* CaF2 (Fm-3m), Co substituting for Ca, 1 in 8: LDA energy of substitution 7.79 eV
* MgAuIn (P-62m, no. 189), neutral gold on the magnesium site (Au_Mg), vs. pure elements, 27 atoms/cell: r2SCAN+rVV10 (remark: doubtful: it includes the strain energy of another functional's geometry) ΔE_f 0.79 eV
* Zn4SnGeO8 (I-4m2), Cd substituting for Zn, 1 in 8: r2SCAN energy of substitution 1.10 eV
* W2Ir9Pd (P4/mmm, no. 123), neutral palladium vacancy (V_Pd), supercell of 48 atoms: HSE06 D(E) averaged from about 0.4 eV below to about 0.4 eV above E_F 0.462 states/eV per atom
* PdSnSe4 (P2/m, no. 10), two-dimensional structure, layer count 2: LDA electron affinity (EA) 5.29 eV
* Ir6CoGa5 (Immm, no. 71): PBEsol cell parameter a 4.232 Å, cell parameter along the b axis 6.008 Å, c 12.75 Å, ρ_calc 15.99 g/cm^3, avg. NN distance r_NN 2.580 Å, minimum interatomic distance 2.555 Å
* Mn (Cmcm, no. 63): PET-MAD-S 1.6 (machine-learned potential) V/N 10.5 Å³ per atom; vs lab value: Mn (I-43m): volume 12.21 Å³/atom (298 K, diffraction)
* Co2ZrGe2 (Fmmm, no. 69): WC D(E) averaged from about 0.4 eV below to about 0.4 eV above E_F 0.719 states/eV per atom